| formula | symmetry | case | method | result | experimental value |
|---|---|---|---|---|---|
| Hf4SnS9Se | P3m1 | - | TASK | calculated smallest direct gap 2.145 eV | - |
| C9H4Cl3IO | P-1 | - | N12 | calculated smallest direct gap 3.508 eV | - |
| LaYAl2O6 | R32 | - | HSE06@PBE | calculated smallest direct gap 6.592 eV | - |
| SeO2 | P2_1 | - | HSE06+D3(BJ) | calculated smallest direct gap 4.449 eV | - |
| SrPtCl6 | R-3m | constrained to the SrPtBr6 lattice | HSE06+D3 | calculated smallest direct gap 3.480 eV | - |
| Bi2Si2O7 | C2/m | biaxial ε_∥ = +0.5%, (001) plane | HSE06 | calculated smallest direct gap 3.515 eV; hole mass (harmonic mean over directions) 0.867 m_e; energy relative to the unstrained cell 0.366 meV/atom; mean in-plane stress, positive in tension 0.805 GPa | - |
| CsGaTe2 | Ama2 | under +2.25% shear between [100] and [001] | LDA | calculated smallest direct gap 1.476 eV | - |
| stannite Cu2HgGeS4 | I-42m | biaxial ε_∥ = -3%, (110) plane | SCAN | calculated smallest direct gap 0.251 eV | unstrained Cu2HgGeS4 (high-temperature orthorhombic, Pmn21): band gap = 1.6 eV |
| W2MoSe6 | P-6m2 | biaxial ε_∥ = +0.75%, (0001) plane | GW (G0W0@HSE06) | calculated smallest direct gap 1.915 eV | - |
| NaYAg2Cl6 | R3 | at 6 gigapascals | HSE06 | calculated smallest direct gap 4.607 eV | - |
| Zr2SiGeO8 | I-4m2 | - | DSH | calculated smallest direct gap 8.074 eV | - |
| Cs2InF5 | P4/mmm | - | RS-DDH | calculated smallest direct gap 9.837 eV | - |
| C46H26Br6N8O12 | P-1 | at 2 GPa | DD-r2SCANH | calculated smallest direct gap 3.094 eV | - |
| ZnTiO3 | Pnma | - | DD-r2SCANH | calculated smallest direct gap 4.092 eV | ZnTiO3 (R-3): band gap = 3.1 eV |
| BaGeO3 | R-3m | constrained to the BaSiO3 lattice | r2SCAN | calculated smallest direct gap 3.798 eV | - |
| Bi2Sb2STe5 | R3m | - | HSE06+D3 | calculated smallest direct gap 0.764 eV | - |
| Mg2Zn5O7 | Imm2 | - | HSE06 | calculated smallest direct gap 2.986 eV | - |
| Lu2C3N6 | C2/m | constrained to the Y2C3N6 lattice | r2SCAN+rVV10 | calculated smallest direct gap 3.021 eV | - |
| anti-CdCl2-type Cs2O | - | - | GW (G0W0@PBE) | calculated smallest direct gap 2.171 eV | smallest direct gap = 2.2 eV (powder, 4.2 K, optical absorption) |
| HfZrO6 | Pm | - | HSE06+D3(BJ) | calculated smallest direct gap 5.453 eV; median energy of the optical transitions 11.24 eV | - |
| dimorphite (As4S3) | Pnma | -0.5% biaxial strain in the (001) plane | rev-vdW-DF2 | calculated smallest direct gap 1.651 eV | - |
| C26H17F2NO4 | P-1 | - | HISS | calculated smallest direct gap 4.109 eV | - |
| Pb2CdS3 | I4/mmm | biaxial ε_∥ = +1%, (110) plane | AM05 | calculated smallest direct gap 1.010 eV | - |
| MgHg3S4 | R3m | - | r2SCAN+rVV10 | calculated smallest direct gap 0.310 eV | - |